Calculated properties

## tetragonal Hf2CrZn (P4/mmm)
DFT-PBEsol results
formation energy per atom: -0.06 eV per atom

## tetragonal SrZnIn2Pb (I4mm)
DFT-HSE06 results
remark: doubtful: it includes the strain energy of another functional's geometry
formation energy per atom: -0.29 eV per atom

## rhombohedral Hf4Ga2BC (R3m), (1,1) superlattice
DFT-HSE06 results
density of states N(E) averaged over approximately E_F ± 0.4 eV: 0.382 states/eV per atom

## tetragonal Mn4BC (P4/mcc), (1,1) superlattice
PET-OMat-S (machine-learned potential) results
Hill-averaged shear modulus G_H: 101.2 GPa
isotropic Young's modulus in the Voigt–Reuss–Hill (VRH) scheme: 267.3 GPa
ν_H: 0.320
aggregate compressional wave velocity V_P: 7.044 km/s
isotropic aggregate V_S: 3.623 km/s
elastic-constant Debye temperature T_D: 587.2 K

## monoclinic ordered Si0.5Ge0.5SeS (P21), (2,2) superlattice
r2SCAN+D3(BJ) results
volume per atom: 25.5 A^3/atom

## tetragonal FePt4Pd3 (I4/mmm)
EAM (force field) results
volume per atom: 14.3 A^3/atom

## Ir4SiGe (P21/c), 2 + 2 superlattice
DFT-PBEsol results
formation energy per atom: -0.30 eV per atom

## SrMg2AsP (Cmme), 2 + 2 superlattice
DFT-r2SCAN results
volume per atom: 23.5 A^3/atom

## NbVTe4 (P-3m1), 3 + 3 superlattice
r2SCAN+D3(BJ) results
density of states N(E) averaged over approximately E_F ± 0.4 eV: 0.625 states/eV per atom
electron spin polarization in an energy window around E_F: 39.52 %
largest local magnetic moment (spin contribution): 1.578 Bohr magnetons

## orthorhombic AlGaS2Te (Pmm2), (2,2) superlattice
TASK results
remark: doubtful
electron effective mass m*: 0.72 mₑ

## monoclinic ordered AgIn0.5Ga0.5O2 (P2/c), (2,2) superlattice
DFT-r2SCAN results
remark: doubtful
harmonic average of the effective mass of holes over crystal directions: 0.770 mₑ

## orthorhombic ordered Sr1.5Ca1.5Zn (Pmma), (2,2) superlattice
DFT-PBEsol results
density of states N(E) averaged over approximately E_F ± 0.4 eV: 0.987 states/eV per atom

## LiIr2Si (Fm-3m)
DFT-HSE06 results
bulk modulus B_0: 262 GPa

## hexagonal CoPtNi (P-6m2)
MACE-MPA-0 (machine-learned potential) results
Hill-averaged shear modulus G_H: 84.54 GPa
isotropic Young's modulus in the Voigt–Reuss–Hill (VRH) scheme: 224.2 GPa
C11: 347.5 GPa
C12: 161.0 GPa
C13: 122.0 GPa
C33: 432.7 GPa

## tetragonal FrCsPtH2 (P4/nmm), (4,4) superlattice
vdW-DF2 results
volume per atom: 29.5 A^3/atom

## In2O, 2D slab, parallel bilayer, In-on-O stacking
r2SCAN+D3(BJ) results
cell parameter a: 3.176 Å
mean NN distance: 2.412 Å
out-of-plane distance between the outermost atoms: 9.934 Å
spacing d between monolayer centers in the bilayer: 6.801 Å

## orthorhombic AuCuCoSn (Pmmm)
HISS results
calculated energy gap: 0.00 eV

## cubic MnRhCoGa (F-43m)
DFT-PBEsol results
volume per atom: 12.3 A^3/atom

## GdYAl4 (F-43m), 1 + 1 superlattice
DFT-r2SCAN results
density of states N(E) averaged over approximately E_F ± 0.4 eV: 0.441 states/eV per atom
electron spin polarization in an energy window around E_F: -11.89 %
largest local magnetic moment (spin contribution): 6.990 Bohr magnetons

## TaNbZn4Tl2 (P4/mmm), 1 + 1 superlattice
SevenNet-l3i5 (machine-learned potential) results
volume per atom: 17.6 A^3/atom

## BaSrMgZnN (Pmmm), 1 + 1 superlattice
HSE12 results
calculated energy gap: 0.00 eV

## orthorhombic WMnO4 (Cmcm)
DFT-PBEsol results
remark: not the ground state
harmonic average of the effective mass of holes over crystal directions: 3.001 mₑ
largest local magnetic moment (spin contribution): 4.156 Bohr magnetons
expt.: WMnO4 (P2/c): ordered moment = 4.42 μB (for Mn)

## tetragonal TiGeO4 (I41/a)
DFT-r2SCAN results
median energy of optical transitions: 6.474 eV

## monoclinic Ir3SiGe (P2/m), (1,1) superlattice
rSCAN results
density of states N(E) averaged over approximately E_F ± 0.4 eV: 0.223 states/eV per atom

## RhSnPb (Cmce), 1 + 1 superlattice
DFT (LDA) results
density of states N(E) averaged over approximately E_F ± 0.4 eV: 0.472 states/eV per atom

## rock-salt InSe (Fm-3m)
rSCAN results
density of states N(E) averaged over approximately E_F ± 0.4 eV: 0.435 states/eV per atom

## In2SeSH2 (Pm), 2 + 2 superlattice
DFT (LDA) results
remark: doubtful: it relaxed to a cell whose proportions differ from the given one's by over 8%
volume per atom: 21.4 A^3/atom

## Hf4InGaC2 (R-3m), 2 + 2 superlattice
DFT-r2SCAN results
formation energy per atom: -0.83 eV per atom

## D022 NbAl3
DFT-PBEsol results
formation energy per atom: -0.43 eV per atom

## wurtzite GaP (P63mc)
OFR2 results
volume per atom: 20.0 A^3/atom
expt.: GaP (F-43m): volume = 20.24 Å³/atom (diffraction)

## Ni2SnSb (Amm2)
DFT-r2SCAN results
density of states N(E) averaged over approximately E_F ± 0.4 eV: 0.470 states/eV per atom

## rhombohedral ordered Ta0.5Nb0.5S2 (R3m), (1,1) superlattice
rVV10 results
formation energy per atom: -1.15 eV per atom